First-principles data

LaAgCdSb₂ (P3m1), pressurized to 4 GPa
functional: AM05
remark: doubtful: the gap is so narrow that the bands may be crossed or inverted
calculated minimum direct band gap: 0.598 eV

C₂H₃AgClN (P2₁/m), pressurized to 6 GPa
functional: HSE06+D3(BJ)
calculated minimum direct band gap: 4.068 eV

Li₂Ag₂SeTe (P-6m2)
functional: DFT (r2SCAN)
remark: doubtful: the gap is so narrow that the bands may be crossed or inverted
calculated minimum direct band gap: 0.101 eV

Ga₃P₂Sb (I-4m2), pressurized to 3 GPa
functional: DD-PBE0
calculated minimum direct band gap: 0.985 eV
experiment: Ga3P2Sb (alloy, F-43m): band gap = 1.7 eV (film, spectroscopic ellipsometry)

Ga₄AsSb₃ (Pmm2)
functional: hybrid DFT (HSE06)
calculated minimum direct band gap: 0.607 eV
experiment: GaAs0.25Sb0.75 (alloy, F-43m): band gap = 0.68 eV (polycrystal, 300 K, optical)

Mg₃Zn₂Se₅ (I-4m2)
functional: hybrid DFT (HSE06)
calculated minimum direct band gap: 2.996 eV

Ga₃Al₂As₂Sb₃ (R3m)
functional: DFT (r2SCAN)
calculated minimum direct band gap: 0.632 eV

kesterite-type CZTS, (001) biaxial strain, ε = +1.2%
functional: hybrid DFT (HSE06)
calculated minimum direct band gap: 1.387 eV
strain energy: 1.446 meV per atom
mean in-plane stress (negative in compression): 0.948 GPa

Ga₃AsSb₂ (I-4m2)
functional: LAK
calculated minimum direct band gap: 0.577 eV

BeCd₃TeS₃ (R3m)
functional: GW (G₀W₀@r2SCAN)
calculated minimum direct band gap: 2.258 eV

ZnTeO₄ (P2/c)
functional: LDA+U
calculated minimum direct band gap: 1.286 eV

wurtzite GaN (P63mc), +3% biaxial strain in the (10-10) plane, other dimensions held
functional: WC
calculated minimum direct band gap: 1.302 eV
experiment: unstrained GaN (hexagonal, P63mc): band gap = 3.44 eV (298 K)

ZnIn₂GeN₄ (I-42m)
functional: PBE0
calculated minimum direct band gap: 2.273 eV

SbSeCl (C2/m), +3% biaxial strain in the (100) plane, other dimensions held
functional: HISS+SOC
calculated minimum direct band gap: 2.143 eV

orthorhombic BaSi2 (Pnma), +0.8% biaxial strain in the (010) plane
functional: PBEsol0
calculated minimum direct band gap: 2.116 eV
experiment: BaSi2 (Pnma): smallest direct gap = 1.39 eV (film, 500 nm, 295 K, direct absorption edge from photocurrent spectrum)

ScIn₂N₃ (P3m1), +2% biaxial strain in (0001), no Poisson relaxation
functional: hybrid DFT (HSE06)
calculated minimum direct band gap: 1.506 eV

Sc2WN4 (Fddd)
functional: DSH
calculated minimum direct band gap: 2.013 eV

Mg₂GeO₄ (magnesium orthogermanate) (Imma), pressurized to 12 GPa
functional: SCAN0
calculated minimum direct band gap: 6.298 eV
experiment: Mg2GeO4 (spinel, Fd-3m): optical gap = 5.1 eV (film, spectroscopic ellipsometry)

ZrTiBr₈ (P2)
functional: r2SCAN+D3(BJ)-ATM
calculated minimum direct band gap: 2.168 eV

Br₂ICl (C2/m), (001) biaxial strain, ε = +1.5%
functional: HSE06+D3
calculated minimum direct band gap: 2.295 eV
strain energy: 0.601 meV per atom
mean in-plane stress (negative in compression): 0.191 GPa

Ga2PAs (P3m1), -1% biaxial strain in the (0001) plane
functional: hybrid DFT (HSE06)
calculated minimum direct band gap: 1.854 eV
experiment: GaP0.5As0.5 (alloy, F-43m): smallest direct gap = 2.04 eV (polycrystal, 1e+17 carriers per cm³, 300 K, electroreflectance)

RbAsH₂ (Cm), fixed CsAsH₂ cell
functional: PBE0
calculated minimum direct band gap: 2.836 eV

Ga₆Se₅S (P3m1), pressurized to 1.5 GPa
functional: GW (G₀W₀@HSE06)
calculated minimum direct band gap: 2.372 eV

CdZnSnSe₄ (I-4), (001) biaxial strain, ε = +1%
functional: mBEEF
calculated minimum direct band gap: 1.434 eV

CaSiO₃ (calcium metasilicate) (Imma)
functional: GW (G₀W₀@r2SCAN)
calculated minimum direct band gap: 6.760 eV

Mg₃Zn₂O₅ (I4/mmm)
functional: SCAN+rVV10
calculated minimum direct band gap: 3.796 eV

TiGeO4 (P2/c)
functional: DD-PBE0
calculated minimum direct band gap: 4.316 eV

SnGeSi₂O₈ (Immm)
functional: B3LYP
calculated minimum direct band gap: 4.537 eV

KLuO₂ (P6₃/mmc)
functional: DFT (PBEsol)
calculated minimum direct band gap: 3.656 eV

Cd₃Zn₂S₃Se₂ (R3m)
functional: DFT-LDA
calculated minimum direct band gap: 0.944 eV

wolframite-type GaTaO4 (P2/c)
functional: DFT (r2SCAN)
calculated minimum direct band gap: 4.287 eV

SrLaLiSSe₂ (Cmcm)
functional: hybrid DFT (HSE06)
calculated minimum direct band gap: 2.751 eV